In<sub>2</sub>V<sub>2</sub>O<sub>7</sub> (#227) by r²SCAN+U -> calculated minimum direct energy gap 1.08 eV
MgNi<sub>2</sub>O<sub>4</sub> (#141) by r²SCAN+U -> site magnetic moment (max.) 0.98 μ_B, volume magnetization μ<sub>0M</sub> 0.33 T, energy gain of the FM state over the most stable alternative spin configuration 4 meV per magnetic atom
Ti<sub>4</sub>N<sub>5</sub> (#12) by r2SCAN meta-GGA -> calculated electronic band gap 0.0 eV
rock-salt LaSe by r²SCAN+rVV10 -> formation enthalpy -2.3 eV atom⁻¹; vs expt.: formation enthalpy -398.5 kJ/mol (298 K)
AsTeS3 (P21/m) by DFT-LDA -> net magnetization 0.0 μ_B/atom
CeMgSbN (#129) by r²SCAN+rVV10 -> net magnetization 0.0 μ_B/atom
C36 MgNi2 (P63/mmc) by r²SCAN+rVV10 -> bulk modulus B<sub>0</sub> 141 GPa
orthorhombic InS, temperature: 300, carriers: holes, doping: 19 by AMSET in r²SCAN with spin-orbit coupling -> hole mobility at room temperature (AMSET) 71 cm² V⁻¹ s⁻¹, AMSET-predicted Seebeck coefficient α at n<sub>h</sub> = 10¹⁹ cm⁻³ and T = 300 K 241 μV/K, peak thermoelectric power factor (PF) for holes calculated with AMSET at room temperature 11.9 μW/(cm K²)
post-perovskite CaPtO<sub>3</sub> by r²SCAN+rVV10 -> modulus of rigidity (G) 83 GPa, E-modulus 215 GPa
BiCuPdS<sub>3</sub>(0 0 1) surface (#19) by r2SCAN meta-GGA -> E<sub>vac</sub> − E<sub>VBM</sub> 5.3 eV
ThPtSn (F-43m) by strained cells' stresses (r²SCAN) -> longitudinal elastic stiffness given to AMSET 178 GPa
Ti2TaC3 (P-3m1) by r2SCAN meta-GGA -> bulk modulus B<sub>0</sub> 285 GPa
MnFeAl<sub>4</sub> (#123) by r2SCAN meta-GGA -> site magnetic moment (max.) 2.89 μ_B, volume magnetization μ<sub>0M</sub> 0.00 T, abs((N_↑ − N_↓)/(N_↑ + N_↓)) at E<sub>F</sub> 0.00 %, energy gain of the FM state over the most stable alternative spin configuration -14 meV per magnetic atom
CuGeAsS (#29) by r2SCAN meta-GGA -> bulk modulus B<sub>0</sub> 75 GPa
ZnAs (Pbca) by Slack's formula on r²SCAN's elastic constants -> lattice thermal conductivity at room temperature from the Slack model 5.4 W/(m K); vs expt.: thermal conductivity 2 W/(m K) (295 K, total conductivity measured at 2-400 K)
Y<sub>3</sub>GaS<sub>2</sub> (#71) by HSE06 hybrid DFT -> density 4.91 g/cm^3, decomposition energy ΔE<sub>d</sub> (compound minus competing phases) 14 meV per atom